DFT results

rVV10 run on hexagonal NbZrS2Te2 in P-6m2, hexagonal finished: minimum optical phonon frequency ω_min at the Γ point (imaginary modes negative) = -50.32 cm⁻¹
MACE-MPA-0 (machine-learned potential) run on A-type Pr2O3 in P-3m1, +2% biaxial strain in the (10-10) plane finished: volume per atom = 16.3 Å3/atom [experimental value: unstrained Pr2O3 (P321): volume 15.40 Å³/atom (diffraction)]
MACE-MPA-0 (machine-learned potential) run on hexagonal ScTaGeO in P-6m2, hexagonal finished: compression modulus = 152 GPa
revPBE run on cubic Ni2ZnCu in Fm-3m, cubic finished: volume per atom = 12.0 Å3/atom